{"compound": "orthorhombic Ca₄SiGeO₈", "space_group": "F222", "method": "MACE-MPA-0 (machine-learned potential)", "polycrystalline shear modulus in the Voigt-Reuss-Hill approximation [GPa]": 45.13, "polycrystalline Young's modulus (Hill) [GPa]": 116.7, "highest phonon frequency at q = 0 for the cell used in the calculation [cm⁻¹]": 860.2, "Hill-averaged Poisson ratio": 0.293, "polycrystalline longitudinal sound velocity [km s⁻¹]": 6.861, "polycrystalline shear wave velocity [km s⁻¹]": 3.709}
{"compound": "monoclinic Zn₂CdHgS₃Se", "space_group": "Pm", "system": "+2.4% biaxial strain in (001), no Poisson relaxation", "method": "RS-DDH", "calculated Eg (direct) [eV]": 1.498}
{"compound": "LiNi2P2", "space_group": "I4/mmm", "system": "+3% biaxial strain in the (001) plane", "method": "DFT-HSE06", "lowest zone-center optical phonon frequency (negative if imaginary) [cm⁻¹]": 133.0}
{"compound": "cubic zinc hexafluorostannate (ZnSnF₆)", "space_group": "Fm3̄m", "method": "r²SCAN0", "calculated Eg (direct) [eV]": 7.346}
{"compound": "LiTe2S", "space_group": "Cm", "method": "DFT-r2SCAN", "cell volume per atom [Å^3/atom]": 26.6}
{"compound": "tetragonal LaMnFePb₂", "space_group": "I4̄m2", "method": "MS1", "remark": "not the ground state", "N(E) within ~0.2 eV of EF [states/eV per atom]": 0.639, "spin polarization near the Fermi level [%]": -40.92, "maximum site-projected spin moment [Bohr magnetons]": 3.996}
{"compound": "cubic Mo₃Sn", "space_group": "Pm3̄n", "system": "in the unit cell of Mo₃Al", "method": "r²SCAN+rVV10", "N(E) within ~0.2 eV of EF [states/eV per atom]": 0.516}
{"compound": "LaRu2P2", "space_group": "Fmmm", "method": "DFT-HSE06", "N(E) within ~0.4 eV of EF [states/eV per atom]": 0.370, "highest phonon frequency at q = 0 for the cell used in the calculation [cm⁻¹]": 408.0}
{"compound": "monoclinic In₂Ga₅N₄As₃", "space_group": "Cm", "method": "DFT-HSE06", "cell volume per atom [Å^3/atom]": 16.7}
{"compound": "monoclinic calcium monoaluminate (CaAl₂O₄)", "space_group": "P2₁/m", "method": "HSE06+BSE", "n at 589 nm including e–h interaction": 1.842, "measured": "CaAl2O4 (P21/c): refractive index = 1.643 (at 589 nm)"}
{"compound": "rhombohedral Cd₅SSe₃Te", "space_group": "R3m", "system": "uniaxially strained by +1.2% along [112̄0]", "method": "DFT-PBEsol", "lowest zone-center optical phonon frequency (negative if imaginary) [cm⁻¹]": 21.49}
{"compound": "tetragonal Li₃InMn₄Sn₄", "space_group": "I4mm", "method": "DFT-HSE06", "cell volume per atom [Å^3/atom]": 22.1}
{"compound": "tetragonal Li₅AgIn₂Al₄Se₁₂", "space_group": "I4̄", "method": "r²SCAN+D3(BJ)", "cell volume per atom [Å^3/atom]": 24.0}
{"compound": "monoclinic Sr₂HfPtO₆", "space_group": "C2/m", "system": "biaxial ε∥ = -1.5%, (001) plane", "method": "DFT-PBEsol", "remark": "without LO-TO splitting", "ω_max(Γ) [cm⁻¹]": 817}
{"compound": "Nb2Co3NiSi4", "space_group": "C222", "method": "DFT-r2SCAN", "ΔE_mix vs. I4/mmm NbNi₂Si₂ and I4/mmm NbCo₂Si₂ [meV/atom]": 6.577, "Hill-averaged Poisson ratio": 0.280, "polycrystalline longitudinal sound velocity [km s⁻¹]": 7.212, "polycrystalline shear wave velocity [km s⁻¹]": 3.989, "θD^el [K]": 568.2}
{"compound": "tetragonal ZrW₂Mo₅", "space_group": "I4/mmm", "method": "PET-OMat-S (machine-learned potential)", "lowest zone-center optical phonon frequency (negative if imaginary) [cm⁻¹]": 119.7}
{"compound": "orthorhombic strontium hafnium oxide (SrHfO₃)", "space_group": "Cmcm", "system": "+3% biaxial strain in (001), no Poisson relaxation", "method": "DFT-PBEsol", "total (electronic + ionic) dielectric constant": 63.5, "measured": "unstrained SrHfO3 (orthorhombic perovskite, Pnma): static permittivity = 26.2 (300 K, parallel-plate capacitance)"}
{"compound": "Ta2TiRh9", "space_group": "P-3m1", "method": "DFT-PBEsol", "calculated band gap [eV]": 0.00}
{"compound": "AlB2-type scandium diboride", "method": "DFT-HSE06", "remark": "without LO-TO splitting", "ω_max(Γ) [cm⁻¹]": 824}
{"compound": "tetragonal Ba₃Zn", "space_group": "P4/mmm", "method": "DFT-HSE06", "calculated band gap [eV]": 0.00}
{"compound": "orthorhombic YCu₃AgZn₂", "space_group": "Fmm2", "method": "GAM", "cell volume per atom [Å^3/atom]": 16.8}
{"compound": "Rb2BaThS4", "space_group": "P2/m", "method": "DFT-r2SCAN", "formation energy [eV/atom]": -2.08}
{"compound": "orthorhombic HgMn₃STe₃", "space_group": "Amm2", "method": "MACE-MPA-0 (machine-learned potential)", "remark": "not the ground state", "cell volume per atom [Å^3/atom]": 31.3}
{"compound": "trigonal caesium zirconium chloride (Cs₂ZrCl₆)", "space_group": "P3̄m1", "system": "uniaxially strained by +0.5% along [11̄00]", "method": "MS1", "cell volume per atom [Å^3/atom]": 33.2, "measured": "unstrained Cs2ZrCl6 (Fm-3m): volume = 31.50 Å³/atom (diffraction)"}